r2SCANh run on KNaLa2AgB3O9 [Ima2] finished: computed minimum vertical gap between the valence and conduction bands = 4.05 eV, mass per unit volume = 4.66 g/cm^3, energy relative to the most stable decomposition products = 23 meV/atom
HSE run on zircon-type lutetium arsenate finished: computed minimum vertical gap between the valence and conduction bands = 6.03 eV, mass per unit volume = 6.86 g/cm^3, energy relative to the most stable decomposition products = -185 meV/atom
HSE run on luzonite-type GaIn3As4 [P-43m] finished: computed minimum vertical gap between the valence and conduction bands = 0.58 eV [experimental value: GaIn3As4 (alloy, F-43m): band gap 0.57 eV (13 K, photoluminescence)]
HSE run on SnSi2Se4S2 [Ibam] finished: computed minimum vertical gap between the valence and conduction bands = 3.00 eV, computed Eg^SOC = 2.73 eV
HSE run on SnIn2ZnN4 [Pc] finished: computed minimum vertical gap between the valence and conduction bands = 1.01 eV, computed Eg^SOC = 1.01 eV
HSE run on Sr6Yb2As2Te5 [R-3m] finished: computed minimum vertical gap between the valence and conduction bands = 1.65 eV, computed Eg^SOC = 1.09 eV
HSE run on Sc4Ca3O9 [C2/m] finished: computed minimum vertical gap between the valence and conduction bands = 4.74 eV
HSE run on Ba3SnSi3Se [Pnma] finished: computed minimum vertical gap between the valence and conduction bands = 1.62 eV, computed Eg^SOC = 1.44 eV
HSEsol run on Ga2S3 (gallium(III) sulfide) [Cmc21] finished: computed minimum vertical gap between the valence and conduction bands = 3.35 eV, mass per unit volume = 3.64 g/cm^3, energy relative to the most stable decomposition products = 12 meV/atom [experimental value: Ga2S3 (Cc): band gap 3.2 eV; Ga2S3 (α): density 3.65 g/cm³]
HSE run on MoS2 (molybdenum disulfide) [P-62c] finished: computed minimum vertical gap between the valence and conduction bands = 1.81 eV
HSE run on PdF2 (palladium(II) fluoride) [Pbca] finished: computed minimum vertical gap between the valence and conduction bands = 2.88 eV, computed Eg^SOC = 2.80 eV, mass per unit volume = 5.04 g/cm^3, energy relative to the most stable decomposition products = 14 meV/atom [experimental value: PdF2 (phase not stated): density 5.76 g/cm³]
HSE run on BAs (boron arsenide) [P63mc] finished: computed minimum vertical gap between the valence and conduction bands = 3.27 eV, computed Eg^SOC = 1.83 eV, mass per unit volume = 5.25 g/cm^3, energy relative to the most stable decomposition products = 17 meV/atom [experimental value: BAs (F-43m): smallest direct gap 4.12 eV (298 K, ellipsometry), density 5.22 g/cm³; BAs (zincblende, F-43m): band gap 1.82 eV]